Calculations on C₄H₄Cl₂HgN₂ (#15) with GLLB-SC yield an effective mass of electrons of 3.19 mₑ.
With r²SCAN+rVV10, we obtain for powellite (calcium molybdate) (remark: doubtful) a hole effective mass (harmonic mean over directions) of 2.101 mₑ.
Calculations on ZnSc₂O (#166) with r²SCAN+rVV10 yield a calculated VBM–CBM gap of 0.00 eV.
With PET-OMat-S (machine-learned potential), we obtain for NaCl-type gallium nitride (-0.75% biaxial strain in the (110) plane) a volume of 9.7 Å3/atom. Measurements on unstrained GaN (P63mc) find a volume of 11.52 Å³/atom (diffraction).
Calculations on MnFeCo₄Ga₂ (#160) (+3.6% biaxial strain in the (11-20) plane) with DFT-PBEsol yield a magnetic moment per atom of 1.15 μ_B/atom.
Calculations on 2H-niobium disulfide (-0.75% uniaxial strain along [1-100]) with r²SCAN+D3(BJ) yield a unit-cell parameter a of 3.314 Å, a length of lattice vector c of 11.94 Å, a ρ_calc of 4.567 g/cc, a mean nearest-neighbor separation of 2.465 Å, a smallest first-neighbour distance of sulfur of 2.465 Å and a distance from sulfur to the furthest atom in its first coordination sphere of 2.470 Å. Measurements on unstrained NbS2 (2H, P63/mmc) find a = 3.31 Å. Measurements on unstrained NbS2 (hexagonal, P63/mmc) find a density of 4.41 g/cm³.
With DFT-r2SCAN, we obtain for YCuF₆ (#148) a volume of 13.5 Å3/atom.
Calculations on CuCo5Ge3 (P63/mcm) with PET-OMat-S (machine-learned potential) yield a volume of 11.8 Å3/atom.